DFT results

Bi2 Ge1 Rh3 (space group Cm) by AM05 -> near-Fermi-level density of states (DOS, window half-width ≈ 0.4 eV) 0.546 states/eV per atom
Pb4 S1 Se3 (space group C2/m), (010) face, 4.3 Å film by HISS -> electron affinity 3.02 eV
Al3 As3 In2 P2 (space group Imm2), (100) face, 6.1 Å film by TASK -> electron affinity 4.43 eV
Se3 Sn2 Te1 (space group Pm) by r²SCAN+D3(BJ)-ATM -> calculated E_LUMO − E_HOMO 0.143 eV
Co3 Ta1 Ti2 (space group Imma) by EAM (force field) -> Voigt–Reuss–Hill shear modulus 43.64 GPa, Hill-averaged Young's modulus 119.3 GPa, Poisson's ratio ν_H in the Hill approximation 0.367, longitudinal wave velocity of the polycrystalline aggregate 4.826 km/s, speed of sound (shear waves, polycrystal) 2.214 km/s, Debye characteristic temperature from elastic data 307.5 K
La2 Rh1 Si3 (space group P6/mmm), Al_Si, 1 in 12 by HSE -> substitution energy E_sub 0.78 eV
Ga1 Te1 Y2 (space group R-3m), Lu_Y, 1 in 14 by r²SCAN -> substitution energy E_sub 0.35 eV
Ta2CN (space group P3m1), (11-20) surface, 4.8 Å film by GGA-PBEsol -> E_surf 1.72 J m-2
Pd4 Pt5 (space group Immm) by MACE-MPA-0 (machine-learned potential) -> Voigt–Reuss–Hill shear modulus 58.07 GPa, Hill-averaged Young's modulus 159.4 GPa, Poisson's ratio ν_H in the Hill approximation 0.373, longitudinal wave velocity of the polycrystalline aggregate 4.147 km/s, speed of sound (shear waves, polycrystal) 1.867 km/s, Debye characteristic temperature from elastic data 251.4 K
Al2 Co1 Si2 (space group C2/m), (010) face, 5.5 Å film by LDA -> WF 4.94 eV
BaPdP (space group I41md) by GGA-PBEsol -> mean atomic volume 23.1 Å3/atom
Al1 Pd2 Pt1 (space group I4/mcm), (101) face, 4.4 Å film by GGA-PBEsol -> WF 5.18 eV
Ni5 Pd2 Pt2 (space group C2/m), (100) face, 20.8 Å film by r²SCAN (remark: doubtful: it includes the strain energy of another functional's geometry) -> E_surf 2.15 J m-2
Al1 Ca1 Mg1 Pt2 (space group I-4m2), (100) face, 10.2 Å film by r²SCAN -> E_surf 1.14 J m-2
brownmillerite-type dicalcium aluminate, Ag_Al (6-fold site), 25% Ag by HSE -> cell length a 14.66 Å, lattice constant b 5.540 Å, c lattice constant 5.311 Å, average distance from the impurity site to the 6 nearest atoms 2.201 Å, lattice volume change on a per-atom basis 6.167 %
Al1 Ru2 Si1 (space group P4/mmm) by HSE (remark: doubtful: it includes the strain energy of another functional's geometry) -> ΔH_f -0.93 eV/atom
hexagonal lithium peroxide, Na_Li (site 1 of 2), 1 in 36 by optB88-vdW -> calculated maximum bandgap in the neighbourhood of the Fermi energy 2.182 eV, calculated E_LUMO − E_HOMO 2.182 eV [experimental value: undoped LiO (P63/mmc): optical gap 3.0 eV (powder, 295 K, UV/Vis diffuse reflectance)]
Hf4 N4 V1 (space group I4/m), (110) face, 4.9 Å film by PBEsol+DMFT -> largest local d moment surviving at long times in the paramagnet 0.579 μ_B, maximum equal-time d-shell moment 1.877 μ_B, QP mass enhancement 1.207
delta-Pd2Al3 by SOGGA -> near-Fermi-level density of states (DOS, window half-width ≈ 0.4 eV) 0.236 states/eV per atom
Ni1 Pt1 Sc2 Se7 (space group Imma) by r²SCAN -> mean atomic volume 21.4 Å3/atom
YRhGa (space group Pnma), (010) surface, 4.3 Å film by r²SCAN+SOC (remark: doubtful) -> near-Fermi-level density of states (DOS, window half-width ≈ 0.2 eV) 0.771 states/eV per atom
Cd1 Cu2 S2 Si1 Te2 (space group Fmm2), Sb_Te, 1 in 8 by GGA-PBEsol -> calculated E_LUMO − E_HOMO 0.000 eV
Al1 In1 P1 Sb1 (space group P3m1), (11-20) face, 4.2 Å film by r²SCAN -> ionization potential (IP) 5.62 eV
Ag1 Al1 (space group Fd-3m), (001) face, 8.0 Å film by HISS (remark: doubtful: it includes the strain energy of another functional's geometry) -> E_surf 1.06 J m-2